DFT results

At the r2SCAN meta-GGA level, orthorhombic Ni5Co6Fe [Immm, #71] shows an average volume per atom of 10.8 Å3/atom.
According to r2SCAN meta-GGA, the (311) L12 Ni3Si surface (film thickness 7.3 Å) has a γ_surf of 2.53 J m⁻².
At the r2SCAN meta-GGA level, Cd substituting for Sb (site 3 of 3) in a sheet of ScSb3Se4Te2 (1 in 6) (remark: doubtful) shows a net spin magnetic moment per cell of 0.056 μ_B and a maximum local spin moment of 0.006 μ_B.
According to r2SCAN meta-GGA, cubic ZnRu2V [Fm-3m, #225] has a near-Fermi-level density of states (DOS, window half-width ≈ 0.4 eV) of 0.781 states/eV per atom.
According to HSE12, the (10-10) trigonal HfMnSb2 surface [P-3m1, #164] (film thickness 10.3 Å) has an electron work function of 4.86 eV.
At the AM05 level, N_i[0] in hexagonal Ni3CaSi2 [P6/mmm, #191] (cell size N_atoms = 36) shows a near-Fermi-level density of states (DOS, window half-width ≈ 0.4 eV) of 0.517 states/eV per atom.
According to rVV10, a two-dimensional crystal of triclinic ReSeTe [P-1, #2] (1L nanosheet) has an electron affinity (EA) of 3.94 eV.
According to optB88-vdW, the (100) orthorhombic SrO2 surface [Immm, #71] (film thickness 14.7 Å) has an electron affinity (EA) of 1.59 eV.
According to SOGGA, cubic ordered Mg0.75Zn0.25Se [P-43m, #215] has a static dielectric constant of 8.0.
At the DFT (PBEsol) level, the (010) monoclinic Au6Zr2Sc surface [C2/m, #12] (film thickness 7.7 Å) shows a near-Fermi-level density of states (DOS, window half-width ≈ 0.2 eV) of 0.540 states/eV per atom.
At the PET-OMAD-S (machine-learned potential) level, orthorhombic SnGeCSi5 [P222, #16] shows a polycrystalline shear wave velocity of 3.281 km/s and a Debye temperature (elastic) of 410.7 K.
According to DFT-LDA, In_Ba[0] in rhombohedral InPd3Ba2 [R-3m, #166] (cell size N_atoms = 24) has a near-Fermi-level density of states (DOS, window half-width ≈ 0.4 eV) of 0.497 states/eV per atom.
At the N12 level, In substituting for Ga in HfCuGaAl [Pmmm] (1 in 8) shows a near-Fermi-level density of states (DOS, window half-width ≈ 0.4 eV) of 0.356 states/eV per atom.
According to r2SCAN meta-GGA, the (001) surface of PdAgF4 [P21/c] (8.4 Å film) has a ⟨d_NN⟩ of 1.998 angstrom, a slab thickness d between the centres of the outermost atoms of 7.141 angstrom and a shortest interatomic distance of 1.934 angstrom.
At the r2SCAN meta-GGA level, Va_Ge[0] in trigonal Al2Co2Ge [P-3m1, #164] (pure-element reservoirs, 30-atom supercell) (remark: doubtful: it includes the strain energy of another functional's geometry) shows a ΔE_f of 3.09 eV.
According to MACE-MPA-0 (machine-learned potential), Va_Cs[0] in monoclinic ThLi2Cs2Se4 [C2/m, #12] (pure-element reservoirs, 27-atom supercell) has a ΔE_f of 1.91 eV.
According to HSE03, monoclinic CsSbF4 [C2, #5] has a theoretical minimum direct band gap of 5.459 eV.
At the DFT-LDA level, the (110) cubic ordered NbW0.5Mo0.5 surface [F-43m, #216] (film thickness 6.8 Å) (remark: doubtful: it includes the strain energy of another functional's geometry) shows a γ_surf of 3.08 J m⁻².
According to DFT (PBEsol), Ag3InGa2Se6 [C2/m] has a theoretical E_g of 0.00 eV.
According to r2SCAN meta-GGA, orthorhombic NiRu4 [Immm, #71] has an average volume per atom of 13.0 Å3/atom.
According to r2SCAN meta-GGA, the (11-20) rhombohedral InNaSe2 surface [R-3m, #166] (film thickness 4.0 Å) has a γ_surf of 0.26 J m⁻².
According to HSE06 hybrid DFT, the (101) tetragonal TaLaO4 surface [I41/a, #88] (film thickness 9.7 Å) has a theoretical minimum direct band gap of 5.287 eV.
According to DD-PBE0, C substituting for N (next to 3 Al and 3 In) in Sc2InAlN4 [R3m] (1 in 16) (remark: doubtful: a missing or small moment may come from starting with too little spin, or none) has a theoretical largest eigenvalue gap in the neighborhood of the Fermi level of 1.137 eV, a net spin magnetic moment per cell of 0.000 μ_B and a maximum local spin moment of 0.000 μ_B.
At the N12 level, C_Si in BC8 Si (on 1 of 64 sublattice sites) (remark: doubtful: the cells may differ in a second way, such as a distortion that only some of them made, so their differences needn't come from the stated change) shows an energy of substitution of 0.46 eV.
At the DFT (PBEsol) level, trigonal AgYS2 [P3m1, #156] shows a bulk modulus B_0 of 73 GPa.
According to HSE06 hybrid DFT, Ni_Al in chalcopyrite AlCuSe2 (on 1 of 10 sublattice sites) has a theoretical largest eigenvalue gap in the neighborhood of the Fermi level of 1.294 eV, a theoretical E_LUMO − E_HOMO of 0.374 eV, a net spin magnetic moment per cell of 3 μ_B and a maximum local spin moment of 1.481 μ_B. Experiment gives undoped AlCuSe2 (chalcopyrite, I-42d) a band gap of 2.71 eV.
According to r2SCAN meta-GGA, Sn2GeSi2C [Cm] has a R at 589 nm of 39.95 %, an index of refraction n for 589 nm light of 4.237, a k at 589 nm of 0.892, an index of refraction n for 193 nm light of 1.073 and a k at 193 nm of 2.637.
At the r2SCAN meta-GGA level, In_Sb[0] (site 2 of 5) in trigonal Al3In3PSb5 [P3m1, #156] (pure-element reservoirs, 36-atom supercell) (remark: doubtful) shows a ΔE_f of 2.05 eV.
At the SOGGA level, AuSO4 [I-4] shows an average volume per atom of 13.4 Å3/atom. Experiment gives AuSO4 (Pbca) a volume of 14.71 Å³/atom (diffraction).
At the HSE06 hybrid DFT level, P substituting for Sn in rock-salt SnSe [Fm-3m] (1 in 16) shows a theoretical E_LUMO − E_HOMO of 0.000 eV.
At the DFT (PBEsol) level, the (100) tetragonal Cs3H2F surface [I4/mmm, #139] (film thickness 8.7 Å) shows an electron affinity (EA) of 0.85 eV.
According to SCAN+rVV10, cubic InPtZr [F-43m, #216] has a near-Fermi-level density of states (DOS, window half-width ≈ 0.4 eV) of 1.226 states/eV per atom.